Calculations on FeS (space group R32) with r2SCAN meta-GGA yield a D_calc of 4.84 g/cc, a decomposition energy ΔE_d (compound minus competing phases) of 41 meV/atom and a cohesive energy of 4.32 eV atom⁻¹. When FeS (NiAs type, P63/mmc) is measured, the cohesive energy is 4.14 eV per atom. When FeS (troilite, P-62c) is measured, the density is 4.7 g/cm³ (specific gravity of mineral).
Calculations on KCN (space group P4mm) with HSE06 hybrid DFT yield a calculated min. direct gap of 6.23 eV.
With DFT-LDA, we obtain for YRhGe (space group Pnma) (compare: elements) a LDA equilibrium volume of 17.77 Å3/atom and a LDA formation energy of -1.047 eV atom⁻¹.
With PBEsol+U+V, we obtain for Mn3OsO6 (space group P1) (element: Os) an average linear-response Hubbard U of 4.12 eV, an average intersite interaction V with the ligands from linear-response theory of 0.94 eV and a d-projected weight at the valence-band maximum (VBM) within PBEsol+U+V of 32 %.
Calculations on SrNbO3 (space group Pnma) with DFT (PBE) yield a magnetic moment of 0.00 μB per atom.
Calculations on K₂NiRuO₆ (space group Fm-3m) with r2SCAN+rVV10 yield a mean atomic volume of 11.6 Å3/atom.
Calculations on ThMn₂Al₂ (space group I4/mmm) with r2SCAN meta-GGA yield a mean atomic volume of 19.5 Å3/atom.
With the filling of voids (a learned potential's choice of filling), we obtain for CsCr₂F₆ (space group C2/m) (element: Li) a number of Li atoms inserted per formula unit of 1.
Calculations on Fe(OH)Br (space group C2/m) with r2SCAN+U+rVV10 yield a magnetic moment of 0.00 μB per atom.
Calculations on Ba₉Mn₂O₉ (space group I4/mmm) with r2SCAN meta-GGA yield a ΔE_f of -2.42 eV atom⁻¹.
With HSE06 hybrid DFT, we obtain for RbCl3 (space group P6222) a calculated band gap of 3.38 eV.
With DFT (PBE), we obtain for KNa₅O₃ (space group C2/m) a bulk modulus K of 25 GPa.
Calculations on post-perovskite CaRhO₃ with r2SCAN meta-GGA (remark: the magnetic order is undecided) yield a magnetic moment of 0.20 μB per atom.
Calculations on Nb₃Pd₄Sb₄ (space group P-43m) with DFT (PBE) yield a mean atomic volume of 22.2 Å3/atom.
With r2SCAN meta-GGA, we obtain for ScBe₄Al (space group F-43m) a D_calc of 2.59 g/cc, a cohesive energy of 3.83 eV atom⁻¹ and a DOS(E_F) of 0.32 per eV per atom.
Calculations on ordered In₀.₅Al₀.₅Se (space group I4/mcm) with r2SCAN+rVV10 yield a ΔE_f of -0.83 eV atom⁻¹.
Calculations on LiMgAlH6 (space group P321) with r2SCAN meta-GGA yield a calculated min. direct gap of 4.26 eV.
With r2SCAN+rVV10, we obtain for BaYAgSe₃ (space group Cmcm) a magnetic moment of 0.00 μB per atom.
Calculations on KAlSiO4 (space group I-4) with r2SCAN meta-GGA yield a mean atomic volume of 15.4 Å3/atom. Measurements on KAlSiO4 (P63) find a volume of 14.35 Å³/atom (diffraction).
Calculations on ZnV2O6 (space group I4/mmm) with r2SCAN meta-GGA yield a mean atomic volume of 27.0 Å3/atom. In experiments on ZnV2O6 (C2), the volume is 11.07 Å³/atom (diffraction).
Calculations on CsMnSb₂ (space group I4/mmm) with r2SCAN meta-GGA yield a mean atomic volume of 35.2 Å3/atom.
With r2SCAN meta-GGA, we obtain for Ni₂Al₂Si (space group P-3m1) a ΔE_f of -0.59 eV atom⁻¹.
Calculations on FeRuO4 (space group Cmmm) with r2SCAN meta-GGA yield a magnetic moment of 0.35 μB per atom.
Calculations on CsKPd (space group P6₃/mmc) with r2SCAN meta-GGA yield a mean atomic volume of 37.1 Å3/atom.